Simulation summary

MACE-MPA-0 (machine-learned potential) predicts that a cadmium-for-mercury substitution in AgCuHgGeSe4 (I-4, tetragonal) (1/4 substitution) has a substitution energy of -0.77 eV.

DFT-LDA predicts that TlHgInBr3Cl3 (P1, triclinic) has a mean electron effective mass of 0.78 m_e.

mBEEF gives a sheet of TaSe3 (P21/m) (1 layer) a work function of 5.38 eV.

r2SCAN+SOC gives W substituting for Al in MnAl (Pm-3m) (25% W) (remark: doubtful: the run may have ended in a false, metastable or unconverged electronic or spin state) a density of states within about 0.4 eV of the Fermi level of 0.660 states/eV per atom, a net spin moment of the cell of 5.011 μB and a largest spin moment on one atom of 1.454 μB.

DFT (PBEsol) predicts that Br substituting for F in LaSF (Pnma) (1 in 8) has a calculated widest gap near the Fermi level of 2.683 eV and a calculated gap between filled and empty levels of 2.683 eV. When undoped LaSF (P4/nmm) is measured, the band gap is 2.71 eV (powder, diffuse reflectance).

DFT (PBEsol) predicts that BaCuSnSb(001) (Cmcm, orthorhombic) (12.0 Å thin film) has a surface energy of 0.59 J/m2.

DFT-LDA gives RuCoGa2(110) (Fm-3m, cubic) (6.2 Å thin film) (remark: doubtful) a net magnetic moment of 0.11 μB/atom.

PET-MAD-S 1.6 (machine-learned potential) predicts that Ta3Mo2(110) (I4/mmm, tetragonal) (4.5 Å thin film) has a surface energy of 2.81 J/m2.

EAM (force field) predicts that FeCoPdNi (P4mm, tetragonal) has a lowest optical phonon at the zone centre (negative if imaginary) of 123.2 cm⁻¹.

r2SCAN meta-GGA gives TiRh2Ge (I4/mmm) a density of 9.623 g/cm³, a mean distance to the nearest neighbour of 2.673 Å and a mean distance from Ge to its 12 nearest neighbours of 2.715 Å.

DFT (PBEsol) gives the (010) surface of InSeO3F (P21/m) (10.2 Å film) a calculated band gap of 2.76 eV.

HSE06+D3 predicts that HfZr2S3Se3 (R3, rhombohedral) has a calculated band gap of 1.35 eV.